| compound | symmetry | system | theory | remark | result | experiment |
|---|---|---|---|---|---|---|
| tetragonal Mg2CdSn2S5 | I4/mmm | - | WC | - | theoretical band gap Eg 0.00 eV | - |
| monoclinic SiGe2N4 | P21/m | +4.5% [001]/[010] shear strain | PBE+D3 | - | reciprocal of the direction-averaged inverse hole effective mass 1.264 m₀ | - |
| Ca2ScTaO6 | P4/mmm | - | DFT-PBE | doubtful | reciprocal of the direction-averaged inverse hole effective mass 1.425 m₀ | - |
| Co3Fe | C2/m | - | PET-OMat-S (machine-learned potential) | - | lowest zone-centre optic mode frequency (negative when imaginary) 125.5 1/cm | - |
| MgSn7O8 | R3m | - | SevenNet-l3i5+D3(BJ) (machine-learned potential) | - | average volume per atom 18.7 Å^3/atom | - |
| tetragonal BaMn2Sb2 | I4/mmm | in the unit cell of BaMn2As2 | DFT-PBEsol | - | average DOS within approximately ±0.2 eV of the Fermi level 0.438 states/eV per atom; maximum local spin moment 2.950 Bohr magnetons | unstrained BaMn2Sb2 (tetragonal ThCr2Si2-type, I4/mmm): ordered moment = 3.83 μB (single crystal, for Mn, 6 K, single-crystal neutron diffraction) |
| CuPt-ordered Ga2PAs | R3m | +1.5% biaxial strain in the (0001) plane | GFN1-xTB (tight binding) | - | strain energy Es 4.088 meV atom⁻¹; average in-plane stress (tensile positive) 1.875 GPa | - |
| monoclinic SnCSi2O8 | C2 | - | DFT-PBE | - | electron effective mass 0.67 m₀ | - |
| Sr4Hf3O10 | I4/mmm | - | DFT-PBE | - | reciprocal of the direction-averaged inverse hole effective mass 1.380 m₀ | - |
| monoclinic MnFe5Co | Cm | +1% equibiaxial strain in (100) | SevenNet-l3i5 (machine-learned potential) | - | strain energy Es 2.472 meV atom⁻¹; average in-plane stress (tensile positive) 3.428 GPa | - |
| trigonal GaB2N2As | P3m1 | - | DFT-PBEsol | - | density 5.196 g/cc; average nearest-neighbour interatomic distance 1.775 Å; unit-cell edge length a 3.077 Å; lattice parameter c 7.572 Å; mean distance d_avg of the 4 nearest atoms from the As site 1.988 Å | - |
| Sc2O3 | P-3m1 | - | SevenNet-l3i5 (machine-learned potential) | - | heat of formation -3.43 eV/atom | Sc2O3 (C-type (bcc), Ia-3): formation enthalpy = -1909 kJ/mol (298.15 K) |